Calculated properties

With GFN1-xTB (tight binding), we obtain for wurtzite boron phosphide a calculated smallest direct gap of 2.622 eV. Experiment gives BP (F-43m) a smallest direct gap of 4.25 eV (film, photo- and electroreflectance).